compound	space group	system	theory	remark	result	measured
HfTiSi4	Amm2	-1.5% biaxial strain in the (001) plane	PBE	-	lattice constant a 3.562 Å; lattice constant b 3.558 Å; lattice constant c 14.31 Å; density 6.200 g/cm³; mean distance to the nearest neighbour 2.508 Å; shortest distance from Si to its first shell of neighbours 2.387 Å	-
TaVO5	Cmcm	at 6 GPa	r2SCAN	-	volume 14.7 Å³ per atom	TaVO5 (Pnma) at ambient pressure: volume = 16.19 Å³/atom (diffraction)
B2AlN3	R3	-	PBE	without LO-TO splitting	highest zone-center phonon frequency 1003 cm⁻¹	-
rock-salt MgS	Fm-3m	-	PBE	-	static dielectric constant 16.0	static permittivity = 11 (rock salt)